Compound  Space group  System  Theory  Remark  Result  measured
L12 CoPt3  -  uniaxially strained by -0.5% along [001]  PBEsol+DMFT  -  largest lasting moment of a d shell in the paramagnet 1.670 μB; largest instantaneous moment of a d shell 1.943 μB; mass enhancement of the quasiparticles 3.325  -
Fe5 Hf4 Nb1  P4/mmm, tetragonal  ferromagnetic (100) planes stacked antiferromagnetically  PBEsol  -  net magnetic moment 0.00 μB per atom  -
Co2GaGe  Fm-3m  +2.25% uniaxial strain along [111], other dimensions held  LDA  -  net magnetic moment 0.23 μB per atom  -
C2H6O6  P21/c, monoclinic  under 6 GPa pressure  PET-MAD-S 1.6+D3(BJ) (machine-learned potential)  -  volume 6.8 Å³ per atom  C2H6O6 (P21/c) at ambient pressure: volume 8.75 Å³/atom (100 K, diffraction)
Al1 Cu3 In2 Pt6  C2/m, monoclinic  -  PET-OMat-S (machine-learned potential)  -  volume 15.3 Å³ per atom  -
Ge1 N2 Zn1  R-3m, rhombohedral  -  r2SCAN  doubtful: two programs disagree under PBEsol  mean distance to the nearest neighbour 1.822 Å; lattice constant c 16.36 Å; mean distance from the Ge site to its 2 nearest neighbours 1.696 Å  -
Ga1 Ge2 Ru3  P63/mmc, hexagonal  -  LDA  doubtful: it includes the strain energy of another functional's geometry  formation energy 0.03 eV per atom  -
Zn2In2GaGe  P1  -1.6% biaxial strain in the (001) plane  HSE06  -  calculated band gap 0.00 eV  -